DFT results

When CuSnCl3 in Pm, monoclinic is calculated with TASK, the average electron effective mass is 0.78 m_0.

We ran PBEsol on CsHgGaF6 in P312, trigonal and found that its formation enthalpy is -2.32 eV atom⁻¹.

When Zn4NiAuGa2 in P4/mmm, tetragonal (fixed Zn4NiCuGa2 cell) is calculated with LDA, the electronic DOS in a window of about ±0.2 eV centered on the Fermi energy is 0.346 states/eV per atom.

We ran HSE06 on NiCu4Al2 in R-3m, rhombohedral and found that its cell volume per atom is 12.6 Å^3/atom.

When Zr5Te4 in I4/m, tetragonal (ε_biax = -4.5% in the (001) plane, all other strains zero) is calculated with r2SCAN, the electronic DOS in a window of about ±0.2 eV centered on the Fermi energy is 0.525 states/eV per atom, the elastic strain energy is 61.79 meV/atom and the average in-plane stress (σ_xx + σ_yy)/2 (tensile > 0) is -9.508 GPa.

When MnFeF6 in R-3 is calculated with BLYP (remark: not the ground state), the magnetization M is 0.93 μ_B/atom.

We ran vdW-DF-C09 on Ge3SeTe2 in P3m1, trigonal and found that its bulk modulus B is 54 GPa.

We ran optB86b-vdW on ordered K2Cd0.5Zn0.5Sn in C2/m, monoclinic (remark: doubtful: it includes the strain energy of another functional's geometry) and found that its formation enthalpy is -0.23 eV atom⁻¹.

We ran PBEsol on Na3LuCl6 in R-3 and found that its cell volume per atom is 25.6 Å^3/atom.

We ran HSE06 on Na3PS4 in Pmn21 and found that its formation enthalpy is -0.94 eV atom⁻¹.

When ZnRuPd6 in P4/mmm, tetragonal is calculated with PBEsol+DMFT, the calculated VBM–CBM gap is 0.00 eV.

We ran r2SCAN on TiTa2Mo in Immm, orthorhombic and found that its formation enthalpy is -0.07 eV atom⁻¹.

When Lu2S2Te in Immm, orthorhombic is calculated with EV93, the hole eff. mass (directional harmonic avg.) is 0.357 m_0.

We ran r2SCAN on NiRh7Pd2 in C2, monoclinic (+0.8% equibiaxial strain in (001)) and found that its electronic DOS in a window of about ±0.2 eV centered on the Fermi energy is 1.365 states/eV per atom, its spin polarisation in the vicinity of the Fermi level is -2.95 % and its largest single-site spin moment (m_max) is 0.983 μB.

When LaAgO in P4/nmm, tetragonal is calculated with HSE06, the calculated VBM–CBM gap is 0.00 eV.

We ran HSE06 on Ir3Rh3Pt2Al8 in Fmm2, orthorhombic (ordered, space group Fmm2, 71% unlike pairs) and found that its calculated VBM–CBM gap is 0.00 eV.

We ran HSE06 on chalcopyrite CuInS2 (4.5 GPa) and found that its cell volume per atom is 20.2 Å^3/atom. When CuInS2 (I-42d) at ambient pressure is measured, the volume is 21.20 Å³/atom (diffraction).

When Cu2HgSiTe4 in Pmn21, orthorhombic is calculated with SOGGA, the cell volume per atom is 27.0 Å^3/atom.

We ran v2-sregTM on Mn5Pd in Amm2, orthorhombic (fixed Mn5Co cell) and found that its electronic DOS in a window of about ±0.2 eV centered on the Fermi energy is 1.139 states/eV per atom.

We ran LDA on RbKNaAs in P63mc, hexagonal (remark: doubtful: the gap is so narrow that the bands may be inverted) and found that its hole eff. mass (directional harmonic avg.) is 0.845 m_0.

We ran WC on Ta5Ru in C2/m, monoclinic (-1.5% equibiaxial strain in (001)) and found that its electronic DOS in a window of about ±0.2 eV centered on the Fermi energy is 0.712 states/eV per atom.

When BaLuTe2H in P4/mmm, tetragonal is calculated with PET-MAD-S 1.6 (machine-learned potential), the cell volume per atom is 29.9 Å^3/atom.

When MnTiZr6 in P-6m2, hexagonal is calculated with MACE-MPA-0 (machine-learned potential), the lowest Γ-point phonon frequency excluding acoustic modes (imaginary reported as negative) is -27.04 cm⁻¹.

We ran MACE-MPA-0 (machine-learned potential) on Fe5Te4 in I4/m, tetragonal (remark: without LO-TO splitting) and found that its highest optical phonon frequency at Γ is 201 cm⁻¹.

When Pb5SnZnSe7 in R3m, rhombohedral (3 GPa) is calculated with GFN1-xTB (tight binding), the cell volume per atom is 24.0 Å^3/atom.

When Fe3CoPtNi7 in Pmmm, orthorhombic is calculated with r2SCAN, the bulk modulus B is 212 GPa.

We ran PBEsol on ordered Zr0.75Ti0.25Sb in P3m1, trigonal and found that its lowest Γ-point phonon frequency excluding acoustic modes (imaginary reported as negative) is 86.17 cm⁻¹.

When Ru2CoPt4Ti in P4/mmm, tetragonal is calculated with PBEsol (remark: not the ground state), the lowest Γ-point phonon frequency excluding acoustic modes (imaginary reported as negative) is 89.27 cm⁻¹.

When CsCl-type TiRu (sheared by +4.5% between the [110] and [001] axes) is calculated with LDA, the calculated VBM–CBM gap is 0.00 eV. In experiments on unstrained TiRu (B2, Pm-3m), the band gap is 0 eV (a metal, no gap).

When LiBa2AgAs2 in P-6m2 is calculated with PBEsol (remark: doubtful), the average electron effective mass is 0.05 m_0.

When TiCu3Al8 in C222, orthorhombic is calculated with r2SCAN, the cell volume per atom is 15.5 Å^3/atom.

We ran rev-vdW-DF2 on ZrTe5 in Cmcm (-2% biaxial strain in the (001) plane) and found that its elastic strain energy is 4.666 meV/atom and its average in-plane stress (σ_xx + σ_yy)/2 (tensile > 0) is -1.100 GPa.